With HSE06, we obtain for Ti2RhNiSb2(11-20) surface (space group R3m) (thickness t = 8.4 Å) (remark: doubtful) a computed minimum vertical band gap of 0.428 eV.
Calculations on GdCuOSe(100) surface (space group P4/nmm) (thickness t = 3.9 Å) with HSE06 yield an EA of 2.75 eV.
Calculations on TiTaPtAl3(010) surface (space group Amm2) (thickness t = 11.6 Å) with HISS yield a density of states within about 0.2 eV of the Fermi energy of 0.344 states/eV per atom.
Calculations on TiWSi(100) surface (space group Pnma) (thickness t = 10.0 Å) with HSE06 yield a density of states within about 0.2 eV of the Fermi energy of 0.481 states/eV per atom.
With HSE06, we obtain for Sr_Ba in BaC2 (space group C2/c) (on 1 of 8 sublattice sites) a computed width of the largest electronic gap close to E_F of 3.421 eV and a computed E_gap (HOMO-LUMO) of 3.421 eV.
Calculations on La2CoNiO6 (space group R-3) with r2SCAN yield a net magnetic moment μ of 0.30 μB per atom.
With LDA, we obtain for Se_S (6-fold site) in Sc6ZrS8 (space group Fm-3m) (on 1 of 32 sublattice sites) (remark: doubtful: it includes the strain energy of another functional's geometry) an energy of substitution of 1.03 eV.
Calculations on Ba_Rb in RbKCuAs (space group P21/m) (on 1 of 8 sublattice sites) with PBEsol yield a computed width of the largest electronic gap close to E_F of 1.012 eV and a computed E_gap (HOMO-LUMO) of 0.000 eV.
Calculations on Rh_Nb in cubic Laves phase NbCo2 (on 1 of 8 sublattice sites) with r2SCAN (remark: doubtful: the cells may be in different spin or electronic states, so their differences needn't come from the stated change) yield a lattice parameter a of 6.759 angstrom, an average distance from the dopant site to its 16 nearest neighbors of 2.792 angstrom and a change in average atomic volume of 3.848 %.
Calculations on Sn substituting for Mg (next to 3 Mg, 3 Pd and 1 Zn) in Mg6Pd2Zn (space group P-3m1) (1 in 24) with mBEEF yield a density of states within about 0.4 eV of the Fermi energy of 0.294 states/eV per atom.
Calculations on CaAg4P2 (space group Cmmm) with PBEsol yield a bulk modulus B_0 of 96 GPa.
With r²SCAN+SOC, we obtain for Ta5W4Pt(110) surface (space group P4/mmm) (thickness t = 9.1 Å) a work function of 4.78 eV.
With PBEsol+SOC, we obtain for the (010) surface of VNiSi (space group Pnma) (3.5 Å film) a density of states within about 0.2 eV of the Fermi energy of 0.927 states/eV per atom, a maximum local spin moment of 0.681 Bohr magnetons and a max. abs. orbital moment on a single atom of 0.011 Bohr magnetons.
Calculations on V_Te[0] (site 1 of 2) in Sc8Si3Te4Se (space group R-3m) (32-atom supercell) with PBEsol yield a density of states within about 0.4 eV of the Fermi energy of 0.415 states/eV per atom.
Calculations on the (11-20) surface of CaLaNi4Ge2 (space group P-6m2) (10.2 Å film) with LDA yield a work function of 3.68 eV.
With PBEsol, we obtain for Ta(0001) surface (space group P63/mmc) (thickness t = 13.7 Å) a density of states within about 0.2 eV of the Fermi energy of 1.036 states/eV per atom.
With r2SCAN, we obtain for Ag2Te2Se(100) surface (space group C2/m) (thickness t = 3.5 Å) a density of states within about 0.2 eV of the Fermi energy of 0.590 states/eV per atom.
When Li3Ba2TaN4 (C2/c) is measured, a = 11.294, b = 5.678, c = 11.35 Å (single crystal, 298 K, single-crystal X-ray diffraction, on the paper's own axes). With HSE06, we obtain for Li3Ba2TaN4 (space group C2/c) a lattice parameter a of 11.22 angstrom, a b-axis length of 5.643 angstrom, a length of lattice vector c of 11.03 angstrom, a ρ of 5.783 g/cm³, an average nearest-neighbour interatomic distance of 2.146 angstrom and a β (conventional cell) of 118.9 degrees.
Calculations on Ge3SSeTe(010) surface (space group Cm) (thickness t = 5.9 Å) with r2SCAN yield an EA of 4.19 eV.
With HSE06, we obtain for AgAl3As2Te2 (space group P-4m2) a computed width of the largest electronic gap close to E_F of 1.597 eV and a computed E_gap (HOMO-LUMO) of 1.597 eV.
Calculations on Rh_In[0] (site 2 of 2) in RhPt12In3 (space group P4/mmm) (32-atom supercell) with r2SCAN yield a density of states within about 0.4 eV of the Fermi energy of 0.975 states/eV per atom.
Calculations on Al_Rh in L12 NbRh3 (16.7% Al doping) with LDA yield a density of states within about 0.4 eV of the Fermi energy of 0.667 states/eV per atom.
Calculations on O_i[0] in ordered Sc0.6In0.2Ga0.2N (space group R3m) (40-atom cell, μ_i = μ_i(pure element)) with r2SCAN yield an energy of formation of 0.90 eV.
Calculations on V_S[0] in Cs2Lu2Bi2S (space group I4/mmm) (35-atom supercell) with PBEsol yield a density of states within about 0.4 eV of the Fermi energy of 0.330 states/eV per atom.
With MACE-MPA-0 (machine-learned potential), we obtain for TiTa(001) surface (space group P4/nmm) (thickness t = 12.9 Å) a surface energy σ of 1.53 J/m2.
Calculations on V_Pt[0] (site 2 of 2) in Rb2Pt3S4 (space group Fmmm) (36-atom supercell) with LDA yield a computed width of the largest electronic gap close to E_F of 1.059 eV and a computed E_gap (HOMO-LUMO) of 0.029 eV.
Calculations on HfPdAs(10-10) surface (space group P-62m) (thickness t = 11.5 Å) with r2SCAN yield a surface energy σ of 1.55 J/m2.
With MS-B86bl, we obtain for PdAu4In2 (space group Cmmm) a density of states within about 0.4 eV of the Fermi energy of 0.369 states/eV per atom.
Calculations on a neutral Hg vacancy (next to 2 Se and 2 Te) in Hg3SSeTe (space group Imm2) (30-atom cell, from the pure elements) with BLYP (remark: doubtful: it includes the strain energy of another functional's geometry) yield an energy of formation of 1.09 eV.
With MACE-MPA-0 (machine-learned potential), we obtain for SrPb2C3O9 (space group C2) an enthalpy of formation of -1.85 eV per atom.
With r²SCAN+D3(BJ)-ATM+SOC, we obtain for Ta2W2S7Te (space group P3m1) a density of states within about 0.4 eV of the Fermi energy of 0.337 states/eV per atom.
Calculations on BaZnGa(11-20) surface (space group P63/mmc) (thickness t = 6.5 Å) with r2SCAN yield a surface energy σ of 0.69 J/m2.